chalcopyrite magnesium silicon phosphide, ε_[110] = -1%, uniaxial | r2SCAN meta-GGA | atomic volume 21 Å3/atom [lab value: unstrained MgSiP2 (I-42d): volume 20.65 Å³/atom (diffraction)]
Zn₄HgSeTe₄ in R3m | PET-OMAD-S+D3(BJ) (machine-learned potential) | compression modulus 53 GPa
In₂Ti₆O in P-3m1 | r2SCAN meta-GGA | atomic volume 16 Å3/atom
Cd2MgSSe2 in P3m1 | GGA-PBEsol | atomic volume 26 Å3/atom
Zn₃CaBa₂O₃S₃ in R3, biaxially strained by -4.5% in the (0001) plane, cell otherwise fixed | GGA-PBEsol | E_strain 46.31 meV atom⁻¹ | direction-averaged in-plane stress σ_ip (positive for tension) -9.414 GPa
ordered ZnS₀.₂Te₀.₈ in R3m | r²SCAN+SOC (remark: doubtful: it includes the strain energy of another functional's geometry) | formation energy -0.6 eV atom⁻¹
Al3B2As5 in Imm2 | PBE0 | compression modulus 95 GPa
scheelite-type barium tungstate in I4₁/a, biaxially strained by +3% in the (001) plane, cell otherwise fixed | DD-r²SCANH | calculated bandgap 8.0 eV
MoZr₂C in P-6m2 | SevenNet-0 (machine-learned potential) | Hill-averaged shear modulus G_H 30.08 GPa | Young's modulus (Voigt–Reuss–Hill average) 83.56 GPa | elastic constant C11 203.8 GPa | elastic constant C12 112.6 GPa | elastic constant C13 82.44 GPa | elastic constant C33 175.7 GPa
CuMo₃ in Pm-3n | r2SCAN meta-GGA | formation energy 0.2 eV atom⁻¹
Ce2Co2Si3Ge3 in C2 | DFT-LDA | DOS near E_F (about ±0.4 eV) 1.750 states/eV per atom | CeCoGe₃–CeCoSi₃ mixing energy (I4mm endmembers as reference) 4.954 meV atom⁻¹
InMgCa in I4/mmm | rMS-RPBEl | formation energy -0.3 eV atom⁻¹
ZnHg₃MgTe₅ in R3m | r²SCAN+D3(BJ)-ATM (remark: doubtful: the gap is so narrow that the bands may be inverted) | hole eff. mass (directional harmonic avg.) 0.072 m₀
HfZnO₃ in R3c, ε_[1-100] = -0.75%, uniaxial | GGA-PBEsol | E_strain 0.427 meV atom⁻¹ | σ (uniaxial, tension positive) -1.591 GPa
Ta2O5 in Cmmm, +2.4% biaxial strain in the (010) plane | SevenNet-l3i5 (machine-learned potential) | E_strain 23.27 meV atom⁻¹ | direction-averaged in-plane stress σ_ip (positive for tension) 10.60 GPa
RbHI2 in I4/mcm | SevenNet-0 (machine-learned potential) | compression modulus 6 GPa